* lutetium oxyiodide (space group R-3m): r2SCANh calculated band gap Eg 3.0 eV
* Mo3As (space group Pm-3n): DFT-r2SCAN calculated band gap Eg 0.0 eV
* Ca2ScInSe4 (space group Cmmm): DFT-HSE06 calculated band gap Eg 1.1 eV
* K2PdI3Cl (space group Amm2): DFT-HSE06 calculated band gap Eg 1.6 eV
* RbI2Cl (space group P4/mmm): rev-vdW-DF2 calculated band gap Eg 0.9 eV
* K2MgSiS4 (space group I-42m): HSEsol calculated band gap Eg 4.8 eV
* Mo3Al8 (space group C2/m): DFT-PBE calculated band gap Eg 0.0 eV
* BaCd2P2 (space group P6_3/mmc): DFT-r2SCAN calculated band gap Eg 0.8 eV; vs experimental value: BaCd2P2 (P-3m1): band gap = 1.46 eV (powder, photoluminescence)
* CaYTi2O6 (space group Imm2): DFT-r2SCAN calculated band gap Eg 0.0 eV
* CuCo2InTe4 (space group I-42m): DFT-HSE06 calculated band gap Eg 2.0 eV
* Ga2SO2F4(SO4)2 (space group P1): r2SCAN+rVV10 calculated band gap Eg 5.0 eV
* Th(SeO3)2 (space group C2/c): r2SCAN+rVV10 calculated band gap Eg 4.7 eV
* AgInS2 (space group R-3m): r2SCAN+rVV10 calculated band gap Eg 0.3 eV; vs experimental value: AgInS2 (phase not stated): band gap = 1.87 eV (approximate)
* arsenic(III) sulfide (space group R3c): DFT-HSE06 calculated band gap Eg 2.2 eV; vs experimental value: As2S3 (amorphous): optical gap = 2.32 eV (298 K, Tauc gap)
* LiAgS (space group Fddd): DFT-HSE06 calculated band gap Eg 1.7 eV
* KAuSn2 (space group I-42m): DFT-HSE06 calculated band gap Eg 0.7 eV
* CsCdSb (space group Cmcm): r2SCAN+rVV10 calculated band gap Eg 0.0 eV
* KCr3S5 (space group P21/m): DFT-PBE calculated band gap Eg 0.9 eV
* ZnNiF6 (space group R-3): DFT-HSE06 calculated band gap Eg 3.7 eV
* germanium monohydride (space group I2_13): DFT-HSE06 calculated band gap Eg 3.4 eV
* CsAu(SeO4)2 (space group C2/m): DD-r2SCANH with spin-orbit coupling calculated band gap Eg 4.8 eV
* As2PoTe2 (space group P2_1/c): DFT-HSE06 calculated band gap Eg 1.0 eV
* CsLi2TaS4 (space group Ama2), start: r²SCAN: GW (G0W0@r2SCAN) calculated band gap Eg 4.8 eV
* VCl2 (space group Fd-3m): r2SCAN+U+rVV10 calculated band gap Eg 3.1 eV
* K2NiF4-type Ca2SiO4 (space group I4/mmm): DFT-HSE06 calculated band gap Eg 6.1 eV
* potassium tetrafluorozincate (space group Fd-3m): DFT-HSE06 calculated band gap Eg 7.3 eV
* PbFCl-type CaHCl (space group P4/nmm): DFT-HSE06 calculated band gap Eg 5.0 eV
* KAuS2 (space group Pmmm): HSEsol calculated band gap Eg 1.2 eV
* ThAsI (space group R-3m): r2SCAN+D4 calculated band gap Eg 1.5 eV
* BaSrScZr2N5 (space group Imm2): DFT-r2SCAN calculated band gap Eg 0.0 eV
* Zn3PBr3 (space group Pm): DFT-HSE06 calculated band gap Eg 2.8 eV
* Li6AlMoO7F (space group F-43m): DFT-HSE06 calculated band gap Eg 1.2 eV